DFT results

PET-OMAD-S (machine-learned potential) gives the (001) facet of magnesium difluoride (MgF$_2$) in Pa-3, No. 205 (10.0 Å film) a surface energy of 0.86 J/m2.

DFT (PBEsol) predicts that the (100) surface of AgO4I in I-42m (13.0 Å film) has an ionization potential of 6.74 eV.

DFT (PBEsol) gives a neutral Si vacancy (site 1 of 2) in GeSi3O8 in P2/m (48-atom cell) (remark: doubtful: the moment doesn't fit the electron count, so bands are partly filled on this k-mesh) a net spin moment of the cell of 3.031 μB and a largest spin moment on one atom of 0.368 μB.

PW91 predicts that the (110) facet of columbium carbide (NbC) in F-43m, No. 216 (8.6 Å film) has a work function of 4.00 eV. In experiments on NbC (Fm-3m), the work function is 3.8 eV.

MACE-MPA-0 (machine-learned potential) predicts that the (0001) facet of tellurium-I (15.9 Å film) (remark: doubtful) has a surface energy of 0.26 J/m2.

MACE-MPA-0 (machine-learned potential) gives Sn$_3$Cu$_2$AuNi$_6$ in P-3m1, No. 164 (remark: without LO-TO splitting) a highest zone-center phonon of 207 cm-1.

PBE+D4 gives the (110) facet of zinc-blende cadmium(II) selenide (6.5 Å film) an electron affinity of 4.13 eV. When CdSe (hexagonal, P63mc) is measured, the electron affinity is 4.95 eV.

DFT (PBEsol) predicts that the (101) facet of tetragonal Zn$_2$BaAs$_2$ (3.9 Å film) has an ionization potential of 4.01 eV.

PBE+D3(BJ) gives the (0001) facet of corundum-type diindium trisulfide (11.7 Å film) an electron affinity of 5.97 eV.

DFT-LDA predicts that a film with its surfaces parallel to the (001) planes of Al$_2$Ti (about 12 Å thick) has a density of states within about 0.2 eV of the Fermi level of 0.466 states/eV per atom.

DFT (PBEsol) predicts that B1 lithium hydride has a volume of 8.0 Å³/atom. In experiments on it, the volume is 8.45 Å³/atom (diffraction).

r2SCAN meta-GGA predicts that Zr on the Ba site in double perovskite OsNaBa$_2$O$_6$ (1 in 8) (remark: doubtful: it includes the strain energy of another functional's geometry) has a substitution energy of -0.87 eV.

DFT (PBE) predicts that WSiO$_4$ in I4$_1$md, No. 109 (remark: doubtful: it includes the strain energy of another functional's geometry) has a formation energy of -2.01 eV/atom.

r2SCAN meta-GGA gives the (010) facet of Al$_2$InP$_3$ in Imm2, No. 44 (17.8 Å film) a theoretical band gap of 1.30 eV.

DFT (PBE) predicts that a neutral Al-site vacancy (site 1 of 2) in Al$_4$PbBaTe$_8$ in P422, No. 89 (28-atom cell) (remark: doubtful: the moment doesn't fit the electron count, so bands are partly filled on this k-mesh) has a net spin moment of the cell of 1.116 μB and a largest spin moment on one atom of 0.108 μB.

DFT (PBE) gives the (110) facet of CuPtHf$_2$ in P4/mmm, No. 123 (4.7 Å film) a surface energy of 1.65 J/m2.